Computed values

Formula  Space group  System  Method  Result  measured
AlO(OH)  #160  -  r2SCAN, of the electrons alone, at long wavelengths  birefringence 0.065; refraction index 1.672  AlO(OH) (boehmite, Cmcm): refractive index = 1.65 (at 589 nm, single listed value); AlO(OH) (diaspore, Pnma): size of the birefringence = 0.048 (single crystal, at 589 nm)
Cu<sub>2</sub>In<sub>2</sub>TiS<sub>4</sub>  #132  -  r2SCAN+rVV10  shear modulus of elasticity 16 GPa; Young's modulus 42 GPa  -
Pt<sub>3</sub>Si<sub>4</sub>  #62  -  r2SCAN  density 10.47 g/cm³; energy relative to competing phases 111 meV/atom; atomisation energy per atom 5.58 eV/atom; D(E<sub>F</sub>) 0.22 per eV per atom  -
ScCo  #221  -  r2SCAN  volume per atom 15 A^3/atom  volume = 15.55 Å³/atom (diffraction)
Ge3SiS8  P-4  -  a fit to the RPA's screening (on r2SCAN's bands)  screening wave vector 1.24 Å⁻¹  -
MgBe<sub>3</sub>Se<sub>4</sub>  #215  -  DD-RSH-CAM with spin-orbit coupling  computed band gap E<sub>g</sub> 4.0 eV  -
ordered BeSe<sub>0.5</sub>S<sub>0.5</sub>  #33  -  DD-RSH-CAM with spin-orbit coupling  computed band gap E<sub>g</sub> 4.8 eV  -
SrN<sub>2</sub>  #139  -  r2SCAN+rVV10  volume per atom 15 A^3/atom  -
Zr5C3N2  I4/mmm  -  r2SCAN  magnetization M 0.0 μ_B/atom  -
NbNi (100) surface  #227  nonmagnetic calculation  r2SCAN  surface energy γ 2.6 J/m^2  -
Sr<sub>4</sub>PdH<sub>3</sub>O<sub>3</sub>  #107  -  r2SCAN+rVV10  magnetization M 0.0 μ_B/atom  -
GaGeSbO<sub>6</sub>  #102  -  r2SCAN  magnetization M 0.0 μ_B/atom  -
Y2O2Te  I4/mmm  (105) surface  r2SCAN  surface energy γ 0.8 J/m^2  -
CuCdBeAlTe4  I-4  temperature: 300  r2SCAN+rVV10  maximum directional lattice thermal conductivity at 300 K from the Boltzmann transport equation with r2SCAN 7.76 W/m·K; isotopically pure average lattice thermal conductivity at 300 K (r2SCAN, BTE) 7.72 W/m·K; four-phonon contribution to the total scattering rate of heat-carrying phonons at 300 K (BTE, r2SCAN) 15.2 %; MFP below which phonons contribute 50% of κ<sub>lat</sub> at 300 K (r²SCAN, BTE) 184.3 nm; r2SCAN-BTE κ<sub>l</sub> ∥ a at 300 K 7.76 W/m·K; BTE-calculated b-direction phonon thermal conductivity κ<sub>ph</sub> at 300 K in r2SCAN 7.76 W/m·K  -
CrO<sub>2</sub>  #60  -  r2SCAN  bulk modulus B<sub>0</sub> 243 GPa  CrO2 (P42/mnm): bulk modulus = 235 GPa (powder, high-pressure X-ray diffraction)
GaSiAs  #92  -  r2SCANh  magnetization M 0.0 μ_B/atom  -
CuTeSeBr  #14  -  r2SCAN+rVV10  shear modulus of elasticity 12 GPa; Young's modulus 30 GPa  -
ErFeC (101) surface  #131  -  r2SCAN  surface energy γ 1.8 J/m^2  -
SrLaSe<sub>2</sub>  #123  -  r2SCAN+rVV10  magnetization M 0.0 μ_B/atom  -
Sc<sub>4</sub>Zr<sub>5</sub>  #191  -  r2SCAN, from the Fermi surface  mean plasma frequency 2.17 eV  -
LiMg3Zr4N8  P-4m2  -  r2SCAN  heat of formation -1.5 eV/atom  -
PtGe<sub>2</sub>O<sub>6</sub>  #136  temperature: 300, mass of: Pt, mass: 72.6  Boltzmann equation in r2SCAN, with Pt's mass set to 72.6  orientation-averaged phonon thermal conductivity at 300 K from the Boltzmann transport equation using r²SCAN and a modified mass for one element 37.11 W/m·K; largest principal value of the r2SCAN BTE lattice thermal conductivity tensor at 300 K with the mass of one element artificially altered 44.27 W/m·K; smallest principal component of the lattice thermal conductivity tensor at 300 K from the Boltzmann transport equation with r²SCAN and a modified mass for one element 33.53 W/m·K; lattice thermal conductivity anisotropy κ<sub>max</sub>/κ<sub>min</sub> at 300 K with one element's mass changed (BTE, r2SCAN) 1.32; mean phonon thermal conductivity of the isotopically pure crystal at 300 K from the Boltzmann transport equation in r2SCAN, with the mass of one element altered 39.14 W/m·K; mean relative phonon linewidth at 300 K (BTE, r2SCAN, one element's mass changed) 0.67 %  -
Zn<sub>2</sub>AuAlSe<sub>4</sub>  #121  -  r2SCAN  heat of formation -0.7 eV/atom  -
LaRu3IrSb12  R-3  -  r2SCAN  shear modulus of elasticity 69 GPa; Young's modulus 170 GPa  -
Ba<sub>2</sub>HgTaO<sub>6</sub>  #225  -  r2SCAN+rVV10  volume per atom 15 A^3/atom  -
ordered CaZr<sub>0.5</sub>Ti<sub>0.5</sub>O<sub>3</sub>  #14  -  r2SCAN  magnetization M 0.0 μ_B/atom  -
1T-MoS<sub>2</sub>  -  -  r2SCAN+rVV10  volume per atom 18 A^3/atom  MoS2 (R3m): volume = 17.73 Å³/atom (diffraction)
BN  #216  -  r2SCAN  density 3.50 g/cm³; energy relative to competing phases 59 meV/atom; atomisation energy per atom 6.81 eV/atom  density = 3.5 g/cm³ (cubic, approximate), cohesive energy = 6.5 eV per atom (cubic, corrected for zero-point energy)
CaY<sub>4</sub>ReIr<sub>2</sub>AlH<sub>24</sub>  #160  -  HSE06  computed minimum direct energy gap 2.91 eV  -
ScIr<sub>2</sub>Al (331) surface  #225  -  PBEsol  surface energy γ 2.5 J/m^2  -
GaPO<sub>4</sub>  #82  -  r2SCAN  ε<sub>∞</sub> (r2SCAN) 2.41  GaPO4 (P3121): electronic permittivity = 2.57 (optical)
Cs<sub>2</sub>VSbO<sub>6</sub>  #62  temperature: 900, bands: hse06, carriers: electrons, doping: 19  perturbation theory (r2SCAN)  high-frequency dielectric constant used as input to AMSET 3.0  -